Computed values

## Th2As2N (space group Cmcm)
r2SCAN results
V/N: 23.0 Å³ per atom

## monoclinic CuPd<sub>2</sub>Ra<sub>2</sub>Tl (space group #8)
r2SCAN results
V/N: 28.6 Å³ per atom

## chalcopyrite-type zinc germanium phosphide
HSE06+D3 results
V/N: 19.4 Å³ per atom
measured: volume 20.05 Å³/atom (diffraction)

## monoclinic ordered MgPtGe<sub>0.5</sub>Si<sub>0.5</sub> (space group #11)
r2SCAN results
V/N: 16.5 Å³ per atom

## hexagonal CsO<sub>2</sub>Sc (space group #194)
r2SCAN+rVV10 results
V/N: 15.9 Å³ per atom

## trigonal As<sub>2</sub>La<sub>3</sub>Sb (space group #164)
r2SCAN+rVV10 results
V/N: 31.1 Å³ per atom

## rhombohedral BaCeO3 (space group R-3c)
r2SCAN results
V/N: 17.2 Å³ per atom
measured: volume 17.32 Å³/atom (diffraction)

## orthorhombic Bi<sub>2</sub>O<sub>4</sub>Zn (space group #60)
r2SCAN+D4 results
V/N: 16.1 Å³ per atom

## cubic CaH<sub>3</sub>Li (space group #221)
r2SCAN results
V/N: 9.4 Å³ per atom

## tetragonal BEuGa<sub>2</sub>Ru<sub>2</sub> (space group #123)
r2SCAN results
V/N: 16.2 Å³ per atom

## orthorhombic BiCl<sub>2</sub>O<sub>2</sub>Tl (space group #51), no spin
optB86b-vdW results
V/N: 17.8 Å³ per atom

## cubic cesium hexafluorogermanate (Cs<sub>2</sub>GeF<sub>6</sub>) (space group #225)
r2SCAN results
V/N: 20.1 Å³ per atom
measured: volume 20.18 Å³/atom (diffraction)

## hexagonal Al<sub>4</sub>LaTh (space group #191)
r2SCAN results
V/N: 24.5 Å³ per atom

## tetragonal BiCr<sub>2</sub>LiO<sub>8</sub> (space group #82)
r2SCAN+rVV10 results
V/N: 11.8 Å³ per atom

## monoclinic Cd<sub>2</sub>Cs<sub>2</sub>O<sub>3</sub> (space group #12)
r2SCAN+rVV10 results
V/N: 21.1 Å³ per atom

## ThCoSi (space group P4/nmm)
r2SCAN+rVV10 results
V/N: 18.8 Å³ per atom

## RbPd2P2 (space group I4/mmm)
r2SCAN results
V/N: 22.8 Å³ per atom

## monoclinic Cs<sub>4</sub>F<sub>10</sub>O<sub>2</sub>Sn<sub>2</sub> (space group #12)
r2SCAN+rVV10 results
V/N: 21.7 Å³ per atom

## monoclinic O<sub>2</sub>Pb<sub>3</sub>Se (space group #12)
r2SCAN results
V/N: 27.6 Å³ per atom

## tetragonal In<sub>4</sub>Ir<sub>4</sub>Sc (space group #119)
r2SCAN results
V/N: 18.1 Å³ per atom

## NiAs-type PtBi (space group P63/mmc)
r2SCAN results
V/N: 23.0 Å³ per atom
measured: volume 22.13 Å³/atom (diffraction)

## monoclinic BLiO<sub>4</sub>Si (space group #7)
r2SCAN results
V/N: 9.4 Å³ per atom
measured: BLiO4Si (I-4): volume 9.29 Å³/atom (diffraction)

## tetragonal LuPt<sub>2</sub>Si<sub>2</sub> (space group #129)
r2SCAN results
V/N: 16.7 Å³ per atom
measured: LuPt2Si2 (I4/mmm): volume 16.67 Å³/atom (diffraction)

## rhombohedral Mg<sub>2</sub>Ni<sub>8</sub>NpY (space group #160)
r2SCAN results
V/N: 14.0 Å³ per atom

## monoclinic AcPtSn (space group #14)
r2SCAN+rVV10 results
V/N: 27.1 Å³ per atom

## cubic BaPt<sub>4</sub>Rb (space group #216)
r2SCAN+rVV10 results
V/N: 20.5 Å³ per atom

## tetragonal Cs<sub>3</sub>H<sub>5</sub>Pt (space group #127)
r2SCAN results
V/N: 23.0 Å³ per atom

## orthorhombic AgBr<sub>2</sub>Cs (space group #63)
r2SCAN+rVV10 results
V/N: 33.0 Å³ per atom
measured: volume 33.86 Å³/atom (diffraction)

## Ti2Ta4Al2C5 (space group R-3m)
r2SCAN results
V/N: 12.4 Å³ per atom

## trigonal BiO<sub>2</sub>SY (space group #156)
HSE06+D3 results
V/N: 16.8 Å³ per atom

## RbSrCl3 (space group Pnma)
r2SCAN+rVV10 results
V/N: 30.0 Å³ per atom

## trigonal O<sub>6</sub>PbTeZn (space group #149)
r2SCAN+rVV10 results
V/N: 11.8 Å³ per atom